Simulation summary

scandium nickel telluride Sc2Ni2Te in P-6m2 by PBEsol+DMFT → largest paramagnetic-state d-shell local moment at long times 0.102 μB, highest instantaneous on-site magnetic moment of the d electrons 1.000 μB, quasiparticle mass enhancement 1/Z 1.205
ZrGa2Al in P4/mmm by DFT (LDA) (remark: without LO-TO splitting) → maximum zone-center phonon frequency (no LO-TO splitting) 300 cm-1
hafnium indium nitride HfIn3N4 in Pm-3m, +0.8% biaxial strain in the (110) plane by MACE-MPA-0 (machine-learned potential) (remark: without LO-TO splitting) → maximum zone-center phonon frequency (no LO-TO splitting) 402 cm-1
Ta-Pt compound TaPt in Cmcm, -1.5% biaxial strain in the (010) plane by DFT (LDA) → computed band gap Eg 0.00 eV [experiment: unstrained TaPt (phase not stated): band gap 0 eV (a metal, no gap)]
KHI2 in I4/mcm by DFT-PBEsol → elastic stiffness coefficient c13 5.63 GPa, elastic stiffness coefficient c33 12.82 GPa, elastic stiffness coefficient c44 3.88 GPa, polycrystalline Poisson's ratio ν (Hill average) 0.275, longitudinal wave velocity of the polycrystalline aggregate 2.246 km s⁻¹, aggregate shear-wave velocity VS 1.252 km s⁻¹
trigonal BaSi2 in P-3m1, at 6 GPa by DFT-r2SCAN → phonon-induced electrical resistivity parallel to the basal plane at 300 K 20.57 micro-ohm cm, ρph(300 K) along c 43.31 micro-ohm cm, dimensionless electron–phonon coupling λel-ph 0.421, electronic mean free path at T = 300 K 8.482 nm
V-Pd compound VPd in Pmma, -0.75% uniaxial strain along [100] by MACE-MPA-0 (machine-learned potential) → mean atomic volume 14.2 Å3/atom
β-PbO2, +2.4% biaxial strain in the (100) plane, other dimensions held by vdW-DF3-opt1 (remark: without LO-TO splitting) → maximum zone-center phonon frequency (no LO-TO splitting) 555 cm-1 [experiment: unstrained PbO2 (P42/mnm): highest zone-centre phonon 653 cm⁻¹ (Raman)]
HgZnSSe in P3m1, +2% biaxial strain in the (0001) plane by DFT-r2SCAN → mean atomic volume 24.8 Å3/atom
TaMoSi in P-62m by HISS → density of states within about 0.2 eV of the Fermi energy 0.226 states/eV per atom
Zr-Ti-V-Mo compound ZrTiV4Mo6 in C2/m by DFT-PBEsol → longitudinal wave velocity of the polycrystalline aggregate 5.641 km s⁻¹, aggregate shear-wave velocity VS 2.312 km s⁻¹, θD from elastic constants 317.1 K
calcium aluminum indium oxide Ca2Al3InO8 in Pm by DFT-HSE06 → aggregate shear-wave velocity VS 4.225 km s⁻¹, θD from elastic constants 626.1 K
Hf-Zn compound Hf3Zn in Pm-3m by DFT-HSE06 → Hill-averaged shear modulus GH 49.69 GPa, E_VRH 128.3 GPa, elastic stiffness coefficient c11 167.0 GPa, elastic stiffness coefficient c12 69.65 GPa, elastic stiffness coefficient c44 50.40 GPa, polycrystalline Poisson's ratio ν (Hill average) 0.291
Ag2AlBSe4 in I-4 by DFT-r2SCAN → hole effective mass mh* harmonically averaged over directions 0.774 m₀, Hill-averaged shear modulus GH 17.71 GPa, E_VRH 48.89 GPa, elastic stiffness coefficient c11 94.19 GPa, elastic stiffness coefficient c12 57.22 GPa, elastic stiffness coefficient c13 58.67 GPa
KPN2 in Fd-3m, on the lattice of RbPN2 by DFT-HSE06 → computed min. direct gap 3.767 eV
AgZnPO4 in I-4, +1.6% biaxial strain in the (001) plane by DFT-r2SCAN → low-frequency dielectric constant 6.7